Computed values

When La<sub>2</sub>AlGaO<sub>6</sub> in P4/mmm, No. 123 (2 + 2 superlattice) is calculated with PBEsol, the calculated energy gap is 3.3 eV.

When Al0.5In0.5N (alloy, wurtzite, P63mc) is measured, the optical gap is 2.56 eV (film, sputtered on sapphire, degenerate n-type 10^20-10^21 cm-3, Burstein-Moss shifted). When ordered Al<sub>0.5</sub>In<sub>0.5</sub>N in Cm, No. 8 is calculated with GW (G0W0 from PBE), the calculated energy gap is 1.9 eV.

When V2TaNbO8 in P-4m2 (2 + 2 superlattice) is calculated with PBEsol, the calculated energy gap is 0.0 eV.

We ran r2SCAN on SnPtSe<sub>2</sub>S<sub>2</sub> in Cm, No. 8 (1 + 1 superlattice) and found that its calculated energy gap is 0.5 eV.

We ran HSEsol on a 2D sheet of lead iodide (PbI<sub>2</sub>) (two layers, parallel, I over a deeper I) and found that its calculated energy gap is 3.1 eV.

We ran WC on Fe<sub>2</sub>CoNiB<sub>4</sub> in Pmm2, No. 25 (1 + 1 superlattice) and found that its calculated energy gap is 0.0 eV.

Experimentally, BaTiO3 (Pm-3m) has a band gap of 3.41 eV (thermal gap from high-temperature equilibrium conductivity (above 600 C), conductivity minimum vs PO2). We ran LDA on cubic BaTiO3 in Pm-3m and found that its calculated energy gap is 1.7 eV.

Experiment gives SrTiO3 (Pm-3m) a band gap of 3.2 eV (powder, photoelectrochemical photocurrent spectrum). We ran HSE06 on SrTiO3 in P4mm and found that its calculated energy gap is 3.2 eV.

We ran GW (G0W0 from PBE) on KLaTi<sub>2</sub>O<sub>6</sub> in Pmm2, No. 25 and found that its calculated energy gap is 3.3 eV.

We ran PBE on Mg<sub>2</sub>Pt<sub>2</sub>TlHgSi<sub>2</sub> in P3m1, No. 156 (1 + 1 superlattice) and found that its calculated energy gap is 0.0 eV.

We ran LDA on a sheet of VAsBr and found that its calculated energy gap is 0.0 eV.

We ran PBE0 on InAl<sub>3</sub>As<sub>2</sub>P<sub>2</sub> in Amm2, No. 38 (1 + 1 superlattice) and found that its calculated energy gap is 2.6 eV.

Measurements on TaN (ε, hexagonal, P-62m) find a band gap of 0 eV (a metal, no gap). When theta-tantalum nitride in P-6m2, No. 187 is calculated with r2SCAN, the calculated energy gap is 0.0 eV.

Measurements on CdCNi3 (Pm-3m) find a band gap of 0 eV (cubic anti-perovskite, a metal, no gap). When antiperovskite CdCNi<sub>3</sub> is calculated with LDA, the calculated energy gap is 0.0 eV.

We ran HSE06 on a sheet of MoSTe (two layers, parallel, S over Te) and found that its calculated energy gap is 0.3 eV.

We ran LAK on YScIn in P3m1, No. 156 (2 + 2 superlattice) and found that its calculated energy gap is 0.0 eV.

When ordered In<sub>0.5</sub>Al<sub>0.5</sub>As in Pmc2<sub>1</sub>, No. 26 is calculated with HSE06@PBE, the calculated energy gap is 1.5 eV.

As measured, GaN (P63mc) has a band gap of 3.4 eV (wurtzite, optical). We ran GW (G0W0 from PBE) on α-gallium nitride and found that its calculated energy gap is 3.1 eV.

When HfSSe in P3m1, No. 156 is calculated with HSE06, the calculated energy gap is 1.2 eV.

We ran PBE0@PBE on Al2B2N2AsP in P3m1 (3 + 3 superlattice) and found that its calculated energy gap is 1.7 eV.

In experiments on WO3 (P21/c), the band gap is 2.8 eV (n-type). When ReO3-type tungsten trioxide is calculated with GW (G0W0 from PBE), the calculated energy gap is 1.0 eV.

When a 2D sheet of tungsten ditelluride (WTe<sub>2</sub>) (two layers, parallel, Te over Te) is calculated with r2SCAN, the calculated energy gap is 1.2 eV.

We ran LDA on AgPd in P3m1 (4 + 4 superlattice) and found that its calculated energy gap is 0.0 eV.

We ran HSE06 on a 2D sheet of Sb<sub>2</sub>Se<sub>2</sub>Te (two layers, turned 180°, Se over Sb) and found that its calculated energy gap is 0.6 eV.

We ran HSEsol on a 2D sheet of magnesium chloride (MgCl<sub>2</sub>) and found that its calculated energy gap is 7.4 eV.

We ran LDA on a 2D sheet of ordered In<sub>0.5</sub>Ga<sub>0.5</sub>S (two layers, turned 180°, S over a hollow) and found that its calculated energy gap is 1.2 eV.

In experiments on WSeS (P3m1), the optical gap is 1.9 eV (film, 1 layer, 0 K, photoluminescence). We ran PBE on tungsten sulfoselenide (WSeS) in P-6m2, No. 187 (2 + 2 superlattice) and found that its calculated energy gap is 0.8 eV.

When a 2D sheet of gallium telluride (GaTe) (two layers, turned 180°, Te over Ga) is calculated with PBE+D3(BJ), the calculated energy gap is 0.8 eV.

When Cd<sub>2</sub>Zn<sub>2</sub>S<sub>3</sub>Te in Pmm2, No. 25 is calculated with PBE, the calculated energy gap is 0.4 eV.

Experimentally, SiSe2 (phase not stated) has a band gap of 2.4 eV. We ran r2SCAN+D3(BJ) on orthorhombic silicon diselenide and found that its calculated energy gap is 2.1 eV.

When Ti<sub>2</sub>PdPtGeSi in Pmm2, No. 25 (1 + 1 superlattice) is calculated with GW (G0W0 from PBE), the calculated energy gap is 1.1 eV.

When HfSTe in P3m1, No. 156 is calculated with rev-vdW-DF2, the calculated energy gap is 0.0 eV.